Computed values

MoAl4 (Im-3m) by DFT-r2SCAN => calculated least direct gap 0.21 eV
NaSH (Imm2) by DFT-HSE06 => calculated least direct gap 4.50 eV
LuAlF6 (P2_1/m) by DFT-r2SCAN => calculated least direct gap 8.19 eV
ordered Cs0.4K1.6UO4 (I4/mmm) by DFT-HSE06 => calculated least direct gap 3.97 eV
Y2WO6 (C2/c) by DFT-HSE06 => calculated least direct gap 4.14 eV
GeBr2 (Pmn2_1) by DFT-HSE06 => calculated least direct gap 2.57 eV
AsP (P3m1) by r2SCANh => calculated least direct gap 2.49 eV, density 3.48 g/cm³ [observed: P0.5As0.5 (alloy, Cmce): band gap 0.26 eV (absorption edge from polarised infrared reflection)]
Tl2Te3 (C2/c) by DFT-HSE06 => calculated least direct gap 1.10 eV [observed: band gap 0.7 eV]